1. InGaAl2S5O in P1, -3% biaxial strain in the (001) plane: SevenNet-l3i5 (machine-learned potential) volume 18.8 A^3/atom
2. ZrI4 in P2/c, no. 13: PBE+D3(BJ) volume 39.7 A^3/atom
3. Hf3ZrO8 in P-42m, no. 111: PBE volume 11.3 A^3/atom
4. Cu2GaAlTe4 in I-4, no. 82, +2.4% strain applied along the [100] axis: PBE volume 28.4 A^3/atom
5. Li2MnSiO4 in Fmm2, no. 42, ε_biax = +1% in the (100) plane: MACE-MPA-0 (machine-learned potential) volume 11.0 A^3/atom; vs lab value: unstrained Li2MnSiO4 (Pmn21): volume = 10.52 Å³/atom (295 K, diffraction)
6. La2AlAs3 in P-6m2, no. 187, at 1.5 GPa: PET-OMAD-S (machine-learned potential) volume 24.9 A^3/atom
7. Ga5P2As2Sb in R3m, no. 160, ε_biax = -1.6% in the (10-10) plane: PET-MAD-S 1.6+D3(BJ) (machine-learned potential) volume 22.0 A^3/atom
8. Ge2Si3 in R3m: PBE volume 21.6 A^3/atom
9. In2GaAlO6 in P-6m2, no. 187: SevenNet-l3i5 (machine-learned potential) volume 11.6 A^3/atom
10. CdFeO2 in P4/mmm: MACE-MPA-0 (machine-learned potential) volume 12.7 A^3/atom
11. HfZrSi2O8 in I-4m2: PBE volume 11.0 A^3/atom
12. BaSrTi2O6 in Amm2, no. 38: MACE-MPA-0 (machine-learned potential) volume 12.9 A^3/atom